Computed values

HSE06@PBE run on rhombohedral ordered Al0.5Ga1.5O3 (R3, #146), (0001)-plane biaxial strain: +1.5% finished: calculated band gap = 4.36 eV [lab value: Al0.5Ga1.5O3 (alloy, monoclinic beta, C2/m): band gap 5.15 eV (film, XPS energy loss onset)]
HSE06@PBE run on hexagonal GST (P-3m1, #164), (0001)-plane biaxial strain: -2.4% finished: calculated band gap = 0.43 eV [lab value: unstrained Ge2Sb2Te5 (hexagonal, P-3m1): optical gap 0.5 eV]